Computed values

Q: What does r²SCAN give for BaMg2O3 (Immm) (no spin)?
A: The atomic volume is 13.2 A^3/atom.

Task: estimate the r²SCAN result for Zn3AuGaS5 (P1).
Answer: atomic volume 20.4 A^3/atom

Task: estimate the r²SCAN result for Cu2MgGe2 (I4/mmm, #139).
Answer: atomic volume 16.1 A^3/atom

Task: estimate the r²SCAN result for layered perovskite Ti2La2O7 (P21, #4).
Answer: atomic volume 12.7 A^3/atom
Measurements on Ti2La2O7 (P21) find a volume of 12.65 Å³/atom (diffraction).

Task: estimate the r2SCAN+U result for Mo8RuMn7Sr16O48 (P-1, #2).
Answer: atomic volume 12.8 A^3/atom

Q: What does r²SCAN give for AlAsO4 (I-4, #82)?
A: The atomic volume is 16.3 A^3/atom.
In experiments on AlAsO4 (P3121), the volume is 13.61 Å³/atom (173 K, diffraction).

Task: estimate the r²SCAN result for CuNa2KO2 (I4/mmm, #139).
Answer: atomic volume 16.2 A^3/atom

Q: What does r²SCAN give for ordered AuTe0.5S0.5 (Cm, #8)?
A: The atomic volume is 25.9 A^3/atom.

Q: What does PBEsol give for Sn2Fe3 (R-3m, #166)?
A: The atomic volume is 15.4 A^3/atom.

Task: estimate the r²SCAN result for Nb18Ta9SiB36 (Imm2, #44) (treated as non-magnetic).
Answer: atomic volume 10.5 A^3/atom

Q: What does r2SCAN+rVV10 give for IrNiSr (Imma, #74)?
A: The atomic volume is 17.6 A^3/atom.

Task: estimate the HSE06 result for LaScTa2P4O24S2 (P1, #1).
Answer: atomic volume 15.0 A^3/atom

Task: estimate the r²SCAN result for Ti4BN3 (C2/m).
Answer: atomic volume 9.9 A^3/atom

Task: estimate the r²SCAN result for CrZr5Sb2 (I4/mcm, #140).
Answer: atomic volume 21.6 A^3/atom

Task: estimate the r2SCAN+rVV10 result for ordered HgSe0.2S0.8 (R3m, #160).
Answer: atomic volume 26.3 A^3/atom

Task: estimate the r²SCAN result for GaSc2Te (P63/mmc, #194).
Answer: atomic volume 23.2 A^3/atom

Task: estimate the r²SCAN result for CuRb4Si2O7 (P-1, #2).
Answer: atomic volume 18.5 A^3/atom

Q: What does r2SCAN+rVV10 give for CsP5 (Pmc21, #26)?
A: The atomic volume is 26.7 A^3/atom.

Q: What does r2SCAN+rVV10 give for ZrNiTe2 (Cmce, #64)?
A: The atomic volume is 24.8 A^3/atom.

Q: What does r2SCAN+rVV10 give for InAsSe3 (Cmc21, #36)?
A: The atomic volume is 24.8 A^3/atom.

Q: What does r2SCAN+rVV10 give for TcIn15Se16S8 (P1, #1)?
A: The atomic volume is 32.4 A^3/atom.

Task: estimate the r2SCAN+rVV10 result for BaAu (Pnma).
Answer: atomic volume 32.6 A^3/atom
As measured, it has a volume of 32.83 Å³/atom (diffraction).

Task: estimate the r²SCAN result for Mo4W4V (Fmmm, #69).
Answer: atomic volume 15.5 A^3/atom

Q: What does PBEsol give for Hf3MgN4 (Pm-3m, #221)?
A: The atomic volume is 11.1 A^3/atom.